[optB88-vdW] NaScSSe (R3m): atomic volume = 21.7 Å³ per atom
[PET-OMat-S (machine-learned potential)] PtMn (P4/mmm) (remark: doubtful: it relaxed to a cell whose proportions differ from the given one's by over 8%): atomic volume = 15.0 Å³ per atom [expt.: volume 14.66 Å³/atom (diffraction)]
[MACE-MPA-0 (machine-learned potential)] Mn3Pt (P-4m2), +4.5% biaxial strain in the (100) plane (remark: doubtful): atomic volume = 13.8 Å³ per atom [expt.: unstrained Mn3Pt (Pm-3m): volume 14.08 Å³/atom (diffraction)]
[PET-OMat-S (machine-learned potential)] ScCuPb (P63mc): atomic volume = 20.3 Å³ per atom
[PET-OMat-S (machine-learned potential)] TlGeTe3 (P21/m), at 1.5 GPa (remark: doubtful: the cells may differ in a second way, such as a distortion that only some of them made, so their differences needn't come from the stated change): atomic volume = 30.1 Å³ per atom
[HSE06+D3] β-TeO2 (Pbca): atomic volume = 15.7 Å³ per atom [expt.: volume 15.36 Å³/atom (diffraction)]
[EAM (force field)] CoAg2Cu2 (I4/mmm), +1% biaxial strain in the (001) plane: atomic volume = 14.2 Å³ per atom
[r²SCAN+SOC] LuCuBi2 (P4/nmm): atomic volume = 23.9 Å³ per atom
[mBEEF] AuRh7 (Fm-3m): atomic volume = 13.9 Å³ per atom
[MACE-MPA-0 (machine-learned potential)] MoCoSi4 (R-3m): atomic volume = 14.0 Å³ per atom
[SG4] VCrIr10 (Imm2): atomic volume = 13.7 Å³ per atom
[DFT (PBEsol)] Ba7In3O2 (Cmmm): atomic volume = 31.9 Å³ per atom